Calculations on Fe2Co3Ni3 in P-4m2 with MACE-MPA-0 (machine-learned potential) yield a G_VRH of 87.09 GPa, a polycrystalline Young's modulus (Hill) of 225.0 GPa, a single-crystal elastic constant C11 of 241.5 GPa, a single-crystal elastic constant C12 of 137.1 GPa, a single-crystal elastic constant C13 of 151.5 GPa and a single-crystal elastic constant C33 of 259.5 GPa. With PBEsol, we obtain for CsBiO3 in Pm-3m, #221 a G_VRH of 65.48 GPa, a polycrystalline Young's modulus (Hill) of 157.7 GPa, a single-crystal elastic constant C11 of 192.6 GPa, a single-crystal elastic constant C12 of 36.94 GPa, a single-crystal elastic constant C44 of 58.34 GPa and a ν (Hill average) of 0.204. Calculations on Ge5C3 in P-43m with PET-OMat-S (machine-learned potential) yield a G_VRH of 88.96 GPa, a polycrystalline Young's modulus (Hill) of 215.8 GPa, a single-crystal elastic constant C11 of 215.0 GPa, a single-crystal elastic constant C12 of 80.23 GPa and a single-crystal elastic constant C44 of 107.1 GPa. With PET-MAD-S 1.6 (machine-learned potential), we obtain for Y3Sc2AlN6 in Cm a G_VRH of 108.9 GPa and a polycrystalline Young's modulus (Hill) of 263.2 GPa. Calculations on Al3PAsSb in Cm, #8 with PBE yield a G_VRH of 37.54 GPa, a polycrystalline Young's modulus (Hill) of 94.33 GPa, a ν (Hill average) of 0.256, an empirically estimated Vickers hardness of 5.669 GPa and an aggregate compressional wave velocity VP of 5.742 km s⁻¹. Calculations on CuPt-ordered In0.5Ga0.5As in R3m, #160 with PBE yield a G_VRH of 30.47 GPa, a polycrystalline Young's modulus (Hill) of 76.69 GPa, a ΔE relative to Amm2 of 11.17 meV per atom, a ν (Hill average) of 0.258, an empirically estimated Vickers hardness of 4.601 GPa and an aggregate compressional wave velocity VP of 4.238 km s⁻¹. With PET-OMAD-S (machine-learned potential), we obtain for In5Ga2NAs6 in R3m a G_VRH of 26.80 GPa, a polycrystalline Young's modulus (Hill) of 70.03 GPa, a single-crystal elastic constant C11 of 98.99 GPa, a single-crystal elastic constant C12 of 41.82 GPa, a single-crystal elastic constant C13 of 35.31 GPa and a single-crystal elastic constant C33 of 120.8 GPa. Calculations on MgCdSSe in Pmm2, #25 with revPBE yield a G_VRH of 16.57 GPa, a polycrystalline Young's modulus (Hill) of 44.31 GPa, a ν (Hill average) of 0.337, an aggregate compressional wave velocity VP of 4.243 km s⁻¹ and a polycrystalline shear wave velocity of 2.103 km s⁻¹. With PW91, we obtain for zinc-blende ZnO a G_VRH of 41.27 GPa, a polycrystalline Young's modulus (Hill) of 112.2 GPa, a single-crystal elastic constant C11 of 159.8 GPa, a single-crystal elastic constant C12 of 118.7 GPa and a single-crystal elastic constant C44 of 65.56 GPa. In the lab, ZnO (P63mc) shows a Young's modulus of 123 GPa (298 K, isotropic average from single-crystal elastic constants). In the lab, ZnO (hexagonal, P63mc) shows a shear modulus of 45 GPa (polycrystal, 293 K). Calculations on zinc-blende cadmium selenide in F-43m, #216 with r2SCAN+rVV10 yield a G_VRH of 14.20 GPa, a polycrystalline Young's modulus (Hill) of 39.17 GPa, a single-crystal elastic constant C11 of 64.41 GPa, a single-crystal elastic constant C12 of 49.10 GPa and a single-crystal elastic constant C44 of 21.45 GPa. Experimentally, CdSe (F-43m) has a Young's modulus of 53 GPa (film, on GaSb (211)B substrate, nanoindentation). Experimentally, CdSe (P63mc) has a shear modulus of 15 GPa (polycrystal, 298 K). With Stillinger-Weber (force field), we obtain for CdHg4SSe4 in Imm2 a G_VRH of 22.09 GPa, a polycrystalline Young's modulus (Hill) of 58.34 GPa, a ν (Hill average) of 0.321, an aggregate compressional wave velocity VP of 3.308 km s⁻¹, a polycrystalline shear wave velocity of 1.700 km s⁻¹ and a θD^el of 187.9 K. Calculations on AgCu5Sn2 in Pm, #6 with MACE-MPA-0 (machine-learned potential) yield a G_VRH of 27.22 GPa, a polycrystalline Young's modulus (Hill) of 74.64 GPa, a ν (Hill average) of 0.371, an aggregate compressional wave velocity VP of 3.837 km s⁻¹, a polycrystalline shear wave velocity of 1.739 km s⁻¹ and a θD^el of 235.2 K. Calculations on Ga2TeSe in R3m with PBE+D3(BJ) yield a G_VRH of 18.81 GPa, a polycrystalline Young's modulus (Hill) of 46.42 GPa, a single-crystal elastic constant C11 of 81.04 GPa, a single-crystal elastic constant C12 of 20.39 GPa and a single-crystal elastic constant C13 of 12.26 GPa. With PET-MAD-S 1.6 (machine-learned potential), we obtain for Ti3Nb2Al11 in P4mm, #99 a G_VRH of 68.37 GPa, a polycrystalline Young's modulus (Hill) of 169.5 GPa, a single-crystal elastic constant C11 of 166.0 GPa, a single-crystal elastic constant C12 of 90.95 GPa, a single-crystal elastic constant C13 of 70.14 GPa and a single-crystal elastic constant C33 of 181.5 GPa. With GFN1-xTB (tight binding), we obtain for Ag in Fm-3m a G_VRH of 21.69 GPa, a polycrystalline Young's modulus (Hill) of 61.15 GPa, a single-crystal elastic constant C11 of 131.3 GPa, a single-crystal elastic constant C12 of 104.0 GPa, a single-crystal elastic constant C44 of 29.62 GPa and a ν (Hill average) of 0.410. In experiments on Ag (Fm-3m), the shear modulus is 28 GPa (single crystal), the Young's modulus is 80 GPa (fcc, 293 K), the C11 is 124 GPa (single crystal, 300 K), the C12 is 90 GPa (fcc, single crystal), the C44 is 45.3 GPa (single crystal, 298 K) and the Poisson's ratio is 0.38 (298 K). Calculations on BaSnO2 in P4mm, #99 with LDA yield a G_VRH of 33.87 GPa, a polycrystalline Young's modulus (Hill) of 87.51 GPa, a single-crystal elastic constant C11 of 122.3 GPa, a single-crystal elastic constant C12 of 89.92 GPa and a single-crystal elastic constant C13 of 58.86 GPa.